First-principles data

Task: estimate the r2SCAN+U result for rhombohedral Fe2BeZnSi2O8 (R3, rhombohedral).
Answer: theoretical bandgap 2.57 eV

Task: estimate the DD-RSH-CAM with spin-orbit coupling result for rhombohedral Ti2HfAl2O9 (R-3c, rhombohedral).
Answer: theoretical bandgap 6.25 eV

Task: estimate the DFT-r2SCAN result for YCoAl5 (P4/mmm).
Answer: theoretical bandgap 0.00 eV

Q: What does HSEsol give for triclinic Sn8LiCs4TeI3Cl16 (P1, triclinic)?
A: The theoretical bandgap is 2.88 eV.

Task: estimate the G0W0 with spin-orbit coupling result for rhombohedral BiAlZnTe (R3m, rhombohedral).
Answer: theoretical bandgap 0.69 eV

In experiments on Sr3SbN (Pm-3m), the band gap is 1.15 eV (powder, diffuse reflectance).
Task: estimate the r2SCAN+rVV10 result for antiperovskite Sr3SbN (Pm-3m, cubic).
Answer: theoretical bandgap 0.51 eV

Q: What does DFT-HSE06 give for rhombohedral Mo3W2Mg3N10 (R3m, rhombohedral)?
A: The theoretical bandgap is 0.77 eV.

Task: estimate the DD-r2SCANH result for monoclinic Co2CaO4 (P2/m, monoclinic).
Answer: theoretical bandgap 4.05 eV